{"compound": "Hf2W3Re", "space_group": "R-3m", "method": "r²SCAN", "net spin moment [μ_B/atom]": 0.00}
{"compound": "K3Zn2(OH)2F5", "space_group": "C2", "method": "r²SCAN", "ρ [g/cm3]": 3.65, "energy relative to the most stable decomposition products [meV per atom]": 45, "energy of cohesion [eV/atom]": 3.70}
{"compound": "NiAs-type chromium antimonide", "observed": "formation enthalpy -5.999 kJ/mol (powder, 298 K, high-temperature direct synthesis calorimetry)", "method": "r²SCAN+rVV10", "E_f [eV/atom]": -0.15}
{"compound": "Sn2Nb2O7", "space_group": "P-1", "method": "r²SCAN+rVV10", "shear elastic modulus [GPa]": 46, "tensile modulus [GPa]": 114}